First-principles data

Mo2O12Y5 (C2/m, monoclinic) | r2SCAN | V/N: 13.2 Å3/atom; vs expt.: volume 13.10 Å³/atom (diffraction)